{"compound": "potassium chromium chloride (K2CrCl4)", "space_group": "P2_1/c", "method": "r2SCAN+U+rVV10", "largest atomic moment [μB]": 3.44, "magnetisation [T]": 0.00, "lead of parallel spins over the best other order [meV per magnetic atom]": -1}
{"compound": "nickel manganese tantalum oxide (NiMn2TaO6)", "space_group": "P1", "method": "r²SCAN", "remark": "the magnetic order is undecided", "largest atomic moment [μB]": 3.97, "magnetisation [T]": 0.00, "lead of parallel spins over the best other order [meV per magnetic atom]": -48}
{"compound": "Sr2CoSi2O7", "space_group": "P42/mnm", "method": "r2SCAN+U", "largest atomic moment [μB]": 2.51, "magnetisation [T]": 0.00, "lead of parallel spins over the best other order [meV per magnetic atom]": -4, "measured": "Sr2CoSi2O7 (P-421m): ordered moment 2.94 μB (single crystal, for Co, 2.3 K, single-crystal neutron diffraction), saturation moment per atom 0.2917 μB (single crystal, in a saturating field, 2 K, high-field magnetization up to 32 T)"}
{"compound": "ThCr2Si2-type KNi2Se2", "method": "r²SCAN", "largest atomic moment [μB]": 0.96, "magnetisation [T]": 0.27, "size of the spin polarisation at Fermi level [%]": 32, "lead of parallel spins over the best other order [meV per magnetic atom]": 6}
{"compound": "K2MnSe4", "space_group": "I-42d", "method": "r²SCAN", "largest atomic moment [μB]": 4.20, "magnetisation [T]": 0.00, "lead of parallel spins over the best other order [meV per magnetic atom]": -42}
{"compound": "sodium aluminum chromium fluoride (NaAlCrF6)", "space_group": "P-42_1m", "method": "r2SCAN+U", "remark": "the magnetic order is undecided", "largest atomic moment [μB]": 3.20, "magnetisation [T]": 0.43, "lead of parallel spins over the best other order [meV per magnetic atom]": 0.0}
{"compound": "potassium nickel ruthenium oxide (KNiRuO4)", "space_group": "Pm", "method": "HSE", "largest atomic moment [μB]": 1.62, "magnetisation [T]": 0.12, "lead of parallel spins over the best other order [meV per magnetic atom]": -82}
{"compound": "potassium rhenium chloride (KReCl6)", "space_group": "C2/c", "method": "r²SCAN", "largest atomic moment [μB]": 1.24, "magnetisation [T]": 0.11, "size of the spin polarisation at Fermi level [%]": 100, "lead of parallel spins over the best other order [meV per magnetic atom]": 3}